ZnGaAsS in R3m, temperature: 300 by HSE -> phonon thermal conductivity in the direction of highest conductivity at 300 K from HSE06 Boltzmann transport calculations 19.61 W/m·K, mean lattice contribution to the thermal conductivity at 300 K with all elements monoisotopic (Boltzmann equation, HSE06) 20.08 W/m·K, Γ_4ph/Γ_total of heat-carrying modes (300 K, BTE, HSE06) 9.0 %, thermal-conductivity-weighted median phonon mean free path at 300 K from HSE06 BTE calculations 189.8 nm, κ_lat (a axis, 300 K, HSE06 BTE) 19.61 W/m·K, lattice thermal conductivity along the b axis at 300 K from the Boltzmann transport equation with HSE06 19.61 W/m·K
ilmenite-type ZnSnO3 in R-3, (0001) surface by r²SCAN -> E_vac − E_VBM 7.1 eV
TaIBr4 in P-1 by HSEsol -> calculated energy gap 2.5 eV
NaSe8Sn4 in No. 164, start: r²SCAN by G0W0 from r2SCAN -> Z(E_F) from r2SCAN-based G0W0 0.643, quasiparticle band narrowing at the Fermi energy (G₀W₀ on top of r²SCAN) -2 %, occupied quasiparticle bandwidth from one-shot GW on r2SCAN 0.51 eV
rocksalt strontium oxide in No. 225 by first-order quasi-harmonic phonons in HSE06 (with r2SCAN's k-mesh correction) -> vibrationally corrected HSE06 volume V at T = 300 K 17.36 Å³ per atom, HSE06 share of the thermal expansion from γ > 0 modes offset by γ < 0 modes at 300 K 0.00 %; vs observed: volume 17.01 Å³/atom (diffraction)
P4Se5 in No. 4 by r2SCAN+rVV10 -> bulk modulus K 11 GPa
ordered Ge0.75Si0.25O2 in No. 154 by r²SCAN -> bulk modulus K 43 GPa
Ga2GeS in I-42d by HSE -> calculated energy gap 1.5 eV
As3SY4 in No. 139, start: PBEsol by G0W0 from PBEsol -> electron lifetime at 2 eV (G0W0 on PBEsol) 8.0 fs, electron inelastic mean free path at 2 eV (G0W0 on top of PBEsol) 5.2 nm, quasihole lifetime at 2 eV from one-shot GW on top of PBEsol 14.4 fs, PBEsol+G₀W₀ inelastic mean free path (IMFP) of 2 eV holes 5.6 nm, electron inelastic mean free path at 5 eV (G0W0 on top of PBEsol) 1.2 nm
Cu2CdSiS4 in Pmn21 by HSE -> high-frequency dielectric constant 5.84, frequency of the lowest Γ-point optical mode 54 cm^-1, frequency of the highest optical mode at the Γ point (LO–TO splitting included) 553 cm^-1
cubic perovskite BaMoO3 in Pm-3m by r²SCAN -> largest atomic magnetic moment 0.82 Bohr magnetons, μ_0M_s 0.00 T, spin polarization ratio at the Fermi energy (absolute value) 0.00 %, energy of the lowest non-ferromagnetic order relative to the ferromagnetic state -112 meV per magnetic atom
Ni7PtSi8 (01-1) surface in No. 2, no spin by r²SCAN -> surface energy 1.9 J/m^2
Ge2S2Se in No. 9 by HSE06, on the structure from r2SCAN+rVV10, of the electrons alone, at long wavelengths -> Δn (HSE06) 0.572, refractive index from the HSE06 hybrid functional 2.411
aluminum iodate in No. 173 by r²SCAN -> high-frequency dielectric constant 3.77, frequency of the lowest Γ-point optical mode 77 cm^-1, frequency of the highest optical mode at the Γ point (LO–TO splitting included) 843 cm^-1, average frequency of the IR-active modes 306 cm^-1
orthorhombic lanthanum yttrium oxide in No. 62 by DD-RSH-CAM with spin-orbit coupling -> calculated DD-RSH-CAM minimum direct gap minus fundamental gap 0.04 eV
Al2Li3Zn in No. 11 by r²SCAN -> total magnetic moment per atom 0.0 μ_B/atom
CuGeAsS in Pca21 by r²SCAN -> calculated energy gap 0.4 eV
NaScRh2 in Fm-3m, spin-orbit: if heavy by r²SCAN -> ω_log (r2SCAN, with any SOC correction) 13.8 meV, λ⟨ω²⟩ 50.6 meV²
Ba3P4Zn2 in No. 12 by r²SCAN -> total magnetic moment per atom 0.0 μ_B/atom
AuGaSn in No. 187 by Meep, on r2SCAN -> wire-grid PER at 193 nm 6.9 dB, 193 nm transmittance as a wire-grid polarizer 24 %
tin telluride in No. 62 by HSE -> calculated energy gap 0.3 eV; vs observed: SnTe (rock salt): band gap 0.18 eV (300 K, direct)
laitakarite (Bi4Se3) in R-3m by Meep, on r2SCAN+rVV10 -> wire-grid PER at 248 nm 18.2 dB, 248 nm transmittance as a wire-grid polarizer 49 %
β-potassium silanide in No. 62 by HSE -> total magnetic moment per atom 0.0 μ_B/atom
Na2AuAs in Cmcm by phonons at Γ and the response to a field (r2SCAN) -> low-frequency dielectric constant used as input to AMSET 20.9, effective polar optical phonon energy ħω_po 20 meV
K3TiSe3 in P21/c by r2SCAN+rVV10 -> calculated energy gap 0.8 eV
Ge2Lu in No. 63 by r2SCAN, from the optical spectrum -> free-carrier plasma frequency ω_p 5.77 eV
CuHg2Se3 in No. 9 by Meep, on r2SCAN -> wire-grid PER at 193 nm 28.7 dB, 193 nm transmittance as a wire-grid polarizer 28 %
La2Pt4Al3 in Cmce by r²SCAN -> superconducting gap variation over the Fermi surface (r2SCAN) 39 %, ξ_clean (r²SCAN) 143 nm, intrinsic London penetration depth calculated with r²SCAN 93 nm, twice the first moment of the Eliashberg function α²F(ω) in r2SCAN 116 meV², α²F-weighted log-average phonon energy from r2SCAN 8.7 meV
Sr5Al5Sn in P-6m2 by r²SCAN -> atomic volume 29 Å³ per atom
CrLa2O6 in No. 15 by Boltzmann equation in r2SCAN -> Wigner coherence term as a fraction of the total lattice thermal conductivity at 300 K (r2SCAN, Boltzmann transport) 18.49 %, max/min LTC anisotropy at 300 K (DFT-r2SCAN + BTE) 1.89, minimum principal component of κ_ph(300 K) from the BTE at the r²SCAN level 1.39 W/m·K, mean relative phonon linewidth at 300 K (BTE, r2SCAN) 3.92 %, lattice thermal conductivity (κ_xx + κ_yy + κ_zz)/3 at 300 K (r2SCAN, BTE) 2.09 W/m·K, r2SCAN orientationally averaged lattice thermal conductivity κ_lat for 20 nm grains at 300 K 1.42 W/m·K
K4U5O15(TeO3)2 in P-1 by r²SCAN -> formation energy per atom -2.7 eV per atom
SnTe3 (012) surface in No. 11 by r2SCAN+rVV10 -> WF 5.0 eV